Computed values

## orthorhombic Sn₄ZnPd₃La₂ (C222, #21), Al at the Sn position (site 1 of 3), on 1 of 12 sublattice sites
PBEsol results
length of lattice vector a: 6.351 angstrom
cell length b: 6.353 angstrom
lattice parameter c: 10.87 angstrom
average distance from the dopant site to its 4 nearest neighbors: 2.544 angstrom
change in cell volume per atom: -1.143 %

## tetragonal Al₂CuMo₅ (P4̄m2, #115)
r2SCAN results
length of lattice vector a: 4.880 angstrom
lattice parameter c: 5.026 angstrom
crystallographic density D_x: 8.288 g/cc
⟨d_NN⟩: 2.512 angstrom
average distance between Cu and its 14 nearest neighbours: 2.863 angstrom

## rhombohedral Zn₄CdMgS₆ (R3, #146), Ga at the Cd position, on 1 of 4 sublattice sites
r2SCAN results
length of lattice vector a: 6.741 angstrom
lattice parameter c: 19.18 angstrom
change in cell volume per atom: -0.114 %

## Hf2Ta5C7 (R-3m), B substituting for C (site 4 of 4), 4.76% B
r2SCAN results
length of lattice vector a: 3.192 angstrom
lattice parameter c: 54.73 angstrom
average distance from the dopant site to its 6 nearest neighbors: 2.250 angstrom
change in cell volume per atom: 0.391 %

## orthorhombic CuRbF₃ (Cmmm, #65), Sr at the Rb position, on 1 of 6 sublattice sites
r2SCAN results
length of lattice vector a: 8.149 angstrom
cell length b: 8.149 angstrom
lattice parameter c: 4.074 angstrom
average distance from the dopant site to its 12 nearest neighbors: 2.744 angstrom
change in cell volume per atom: -3.126 %

## cubic La2O3 (Ia-3), Sr substituting for La (site 1 of 2), 1 in 16
PBEsol results
length of lattice vector a: 11.28 angstrom
average distance from the dopant site to its 6 nearest neighbors: 2.525 angstrom
change in cell volume per atom: 0.113 %

## Mn3B2O6 (Pnnm), S substituting for O (site 1 of 2), 1 in 24
HSE06 results
remark: not the ground state
length of lattice vector a: 4.722 angstrom
cell length b: 5.760 angstrom
lattice parameter c: 8.758 angstrom
average distance from the dopant atom to the nearest neighboring atom: 1.801 angstrom
change in cell volume per atom: 3.269 %

## tetragonal SnPt₆Co (P4/mmm, #123)
r2SCAN results
length of lattice vector a: 3.950 angstrom
lattice parameter c: 7.914 angstrom

## In2Ga2P3As (P3m1)
HSE06 results
length of lattice vector a: 4.040 angstrom
lattice parameter c: 13.38 angstrom
crystallographic density D_x: 4.712 g/cc
⟨d_NN⟩: 2.460 angstrom
shortest interatomic distance: 2.386 angstrom

## CoPtNi2Al4 (P4mm), Ir substituting for Co, 1 in 4
PBEsol results
length of lattice vector a: 2.858 angstrom
lattice parameter c: 12.15 angstrom
average distance from the dopant site to its 8 nearest neighbors: 2.538 angstrom
change in cell volume per atom: 1.151 %

## L12 Ni₃Ge
r2SCAN results
length of lattice vector a: 3.534 angstrom
experiment: a = 3.556 Å (Cu3Au type)

## Ag2HgSnSe2Te2 (Fmm2)
PBEsol results
length of lattice vector a: 8.721 angstrom
cell length b: 8.915 angstrom
lattice parameter c: 12.38 angstrom
crystallographic density D_x: 6.542 g/cc
⟨d_NN⟩: 2.648 angstrom
average distance between Se and its 4 nearest neighbours: 2.634 angstrom

## tetragonal Al₂Zn₂Mg (I4/mmm, #139)
r2SCAN results
length of lattice vector a: 3.879 angstrom
lattice parameter c: 11.64 angstrom
crystallographic density D_x: 3.964 g/cc
⟨d_NN⟩: 2.589 angstrom
shortest interatomic distance: 2.387 angstrom

## NbVO5 (Pnma), Zr substituting for Nb, 1 in 4
r2SCAN results
length of lattice vector a: 11.99 angstrom
cell length b: 5.599 angstrom
lattice parameter c: 7.044 angstrom
average distance from the dopant site to its 6 nearest neighbors: 2.076 angstrom
change in cell volume per atom: 2.406 %

## tetragonal BiIn (P4/nmm, #129), Au at the In position, on 1 of 16 sublattice sites
PBEsol results
length of lattice vector a: 4.829 angstrom
lattice parameter c: 4.956 angstrom
average distance from the dopant site to its 12 nearest neighbors: 3.384 angstrom
change in cell volume per atom: -1.353 %

## monoclinic V₂CaO₆ (C2/m, #12), Cr at the vanadium position, x_Cr = 25%
r2SCAN results
length of lattice vector a: 10.20 angstrom
cell length b: 3.659 angstrom
lattice parameter c: 7.029 angstrom
average distance from the dopant site to its 5 nearest neighbors: 1.796 angstrom
change in cell volume per atom: -0.118 %

## monoclinic AlIn₆ScN₈ (C2/m, #12), Cd at the In position (site 2 of 3), on 1 of 12 sublattice sites
r2SCAN results
length of lattice vector a: 21.27 angstrom
cell length b: 3.229 angstrom
lattice parameter c: 5.595 angstrom
average distance from the dopant site to its 6 nearest neighbors: 2.367 angstrom
change in cell volume per atom: 0.283 %

## MoAl5 (P6322), Mn substituting for Mo, 1 in 6
r2SCAN results
length of lattice vector a: 4.855 angstrom
lattice parameter c: 8.795 angstrom
average distance from the dopant site to its 12 nearest neighbors: 2.736 angstrom
change in cell volume per atom: -1.123 %

## trigonal BiK₃As₆Se₁₂ (P3̄, #147)
r2SCAN results
length of lattice vector a: 9.844 angstrom
lattice parameter c: 7.894 angstrom
experiment: a = 9.748, c = 7.652 Å (single crystal)

## monoclinic HgCd₂Te₃ (Cm, #8)
r2SCAN results
length of lattice vector a: 17.18 angstrom
cell length b: 4.643 angstrom
lattice parameter c: 11.05 angstrom

## tetragonal Zr₈C₄O (P4̄m2, #115), Si at the C position (site 3 of 3), on 1 of 8 sublattice sites
r2SCAN results
length of lattice vector a: 4.697 angstrom
lattice parameter c: 9.682 angstrom
average distance from the dopant site to its 6 nearest neighbors: 2.481 angstrom
change in cell volume per atom: 3.712 %

## Ru3Te8 (R-3)
r2SCAN results
length of lattice vector a: 9.340 angstrom
lattice parameter c: 10.93 angstrom

## orpiment (As₂S₃) (P2₁/c, #14)
r²SCAN+D3(BJ) results
length of lattice vector a: 4.287 angstrom
cell length b: 9.626 angstrom
lattice parameter c: 12.18 angstrom
experiment: a = 4.22, b = 9.57, c = 11.46 Å (monoclinic layered orpiment, powder XRD, on the paper's own axes)

## rhombohedral ZrSc₂N₂ (R3̄m, #166)
r2SCAN results
length of lattice vector a: 3.236 angstrom
lattice parameter c: 23.93 angstrom

## AgW₅, thin film exposing the (010) face, around 14 Å thick, {100} surface in the parent cubic setting
PBEsol results
length of lattice vector a: 4.535 angstrom
cell length b: 4.539 angstrom
⟨d_NN⟩: 2.674 angstrom
thickness excluding van der Waals radii: 12.07 angstrom

## NaCl-type SrO
PBEsol results
length of lattice vector a: 5.134 angstrom
experiment: a = 5.16 Å (rocksalt, 298 K)

## Mn5Fe2Ni3 (P4/mmm)
PBEsol results
length of lattice vector a: 2.849 angstrom
lattice parameter c: 13.95 angstrom
crystallographic density D_x: 8.247 g/cc
⟨d_NN⟩: 2.442 angstrom
shortest interatomic distance: 2.425 angstrom

## orthorhombic MoW₂Ta₂Si₁₀ (Fmm2, #42)
r2SCAN results
length of lattice vector a: 4.581 angstrom
cell length b: 7.930 angstrom
lattice parameter c: 22.84 angstrom

## anti-ReO3 Cu₃N, Sb at the Cu position, on 1 of 24 sublattice sites
r2SCAN results
length of lattice vector a: 3.810 angstrom
average distance from the dopant site to its 2 nearest neighbors: 2.676 angstrom
change in cell volume per atom: 1.623 %

## monoclinic Sn₄Si₃Ge₅ (Cm, #8), Ga at the Sn position (site 2 of 4), x_Ga = 12.5%
r2SCAN results
length of lattice vector a: 21.57 angstrom
cell length b: 4.109 angstrom
lattice parameter c: 6.858 angstrom
average distance from the dopant site to its 4 nearest neighbors: 2.525 angstrom
change in cell volume per atom: -2.110 %

## Al₃NiTi₂, thin film exposing the (101̄0) face, thickness: approx. 9 Å, indexing: ordered cell
PBEsol results
length of lattice vector a: 5.100 angstrom
cell length b: 7.761 angstrom
⟨d_NN⟩: 2.565 angstrom
thickness excluding van der Waals radii: 7.603 angstrom

## rhombohedral Sn₄Pt₂Ir (R3̄m, #166)
r2SCAN results
length of lattice vector a: 4.244 angstrom
lattice parameter c: 28.29 angstrom
crystallographic density D_x: 11.93 g/cc
⟨d_NN⟩: 2.689 angstrom
shortest interatomic distance: 2.654 angstrom